orthorhombic La2AlSi2 [Immm] / HSE06 / volume 23.4 Å³/atom
monoclinic Ga5P2AsBi2 [C2] / HSE06 / volume 24.9 Å³/atom
V5RhSi2 [P-4m2] / r2SCAN / volume 12.7 Å³/atom
monoclinic CsCoSe2 [C2/m] / HSE06 / volume 23.7 Å³/atom
CuAu-type AgInS2 / PET-OMAD-S (machine-learned potential) / volume 23.9 Å³/atom; vs measured: AgInS2 (R-3m): volume 19.76 Å³/atom (diffraction)
cubic CsAsN2 [Fd-3m] / N12-SX / volume 16.9 Å³/atom
hexagonal Ta3MoN4 [P-6m2] / HISS+SOC / volume 10.4 Å³/atom
orthorhombic CoPt2 [Immm] / EAM (force field) / volume 13.6 Å³/atom
orthorhombic SiC [Imm2], pressurized to 8 GPa / vdW-DF-cx / volume 11.1 Å³/atom; vs measured: SiC (R3m) at ambient pressure: volume 10.33 Å³/atom (diffraction)
trigonal InAl2N3 [P-3m1], uniaxially strained by +1.6% along [11-20] / SG4 / volume 9.8 Å³/atom
Cs2SrMg2S4 [C2/m], +0.8% biaxial strain in the (001) plane / PBEsol / volume 29.1 Å³/atom
NaAgLiSb [P63mc] / vdW-DF3-opt1 / volume 21.5 Å³/atom
Pt [Fm-3m], +1% uniaxial strain along [001] / MEAM (force field) / volume 15.1 Å³/atom; vs measured: unstrained Pt (Fm-3m): volume 15.08 Å³/atom (diffraction)
hexagonal YGe2 [P6/mmm] / HSE06 / volume 21.5 Å³/atom
triclinic AlGaNP [P1], uniaxially strained by +0.75% along [100] / HSE06 / volume 15.3 Å³/atom
orthorhombic Cd2Zn2STe3 [Amm2] / Stillinger-Weber (force field) / volume 28.6 Å³/atom
rhombohedral GeSi5C6 [R3] / r2SCAN / volume 10.6 Å³/atom
tetragonal YAlV2O8 [I-4] / AM05 / volume 10.5 Å³/atom
trigonal HfPt4Se9Te [P3m1], biaxially strained by +0.8% in the (0001) plane / r²SCAN+rVV10+SOC / volume 22.5 Å³/atom
tetragonal CsNaSe [P4_2/mmc] / PBEsol / volume 39.5 Å³/atom; vs measured: CsNaSe (P4/nmm): volume 33.56 Å³/atom (diffraction)
cubic MgTi2Ir [Fm-3m] / PBEsol / volume 15.6 Å³/atom
orthorhombic GaAl2As3 [Immm] / LDA / volume 18.0 Å³/atom
tetragonal Nb3MoRu2 [P4/mmm] / PBEsol / volume 15.8 Å³/atom
monoclinic RhCu4 [C2/m] / PBEsol / volume 11.9 Å³/atom